trigonal HgZnSeTe (space group P3m1) by DFT (PBEsol) → cell parameter a 4.285 Å, lattice constant c 21.31 Å, D<sub>calc</sub> 6.947 g/cm3, mean nearest-neighbour (NN) spacing 2.579 Å
Ba2IrO4 (space group I4/mmm), +1% biaxial strain in the (110) plane, other dimensions held by DFT (PBEsol) (remark: without LO-TO splitting) → highest optical phonon frequency at Γ 570 cm⁻¹
trigonal ordered In<sub>0.75</sub>Al<sub>0.25</sub>As (space group P3m1) by r2SCAN meta-GGA (remark: doubtful) → κ<sub>ph</sub> ∥ c at 300 K 14.94 W m-1 K-1
rocksalt magnesium oxide, +1.5% [001]/[110] shear strain by DFT (PBEsol) (remark: without LO-TO splitting) → highest optical phonon frequency at Γ 388 cm⁻¹ [expt.: unstrained MgO (rocksalt, Fm-3m): highest zone-centre phonon 396 cm⁻¹ (single crystal, 300 K, infrared spectroscopic ellipsometry)]
Sc4Ga3N7 (space group R-3m) by r2SCAN meta-GGA → heat of formation -1.30 eV atom⁻¹
hexagonal HfZrSnC (space group P6<sub>3</sub>mc) by DFT (PBEsol) → density of states within about 0.2 eV of the Fermi energy 0.390 states/eV per atom, shear modulus (VRH average) 93.37 GPa, VRH-averaged elastic modulus E 230.4 GPa, single-crystal elastic constant C11 257.9 GPa, single-crystal elastic constant C12 64.82 GPa, single-crystal elastic constant C13 98.50 GPa
Hf3Ag (space group P4/mmm) by DFT (PBEsol) → single-crystal elastic constant C33 160.4 GPa, single-crystal elastic constant C44 76.86 GPa, direction-averaged Drude plasma frequency 3.398 eV, ab-plane unscreened plasma frequency 3.645 eV, ħω_p,c 2.841 eV, direction-averaged ρλ 16.07 10⁻¹⁶ Ω m²
monoclinic Ga<sub>3</sub>PAsSb (space group Cm) by r2SCAN meta-GGA → lowest optical phonon frequency at Γ (imaginary shown as negative) 68.97 cm⁻¹, lattice thermal conductivity (κ<sub>xx</sub> + κ<sub>yy</sub> + κ<sub>zz</sub>)/3 at 300 K 25.30 W m-1 K-1, average κ<sub>L</sub> at 300 K (isotopically pure) 25.96 W m-1 K-1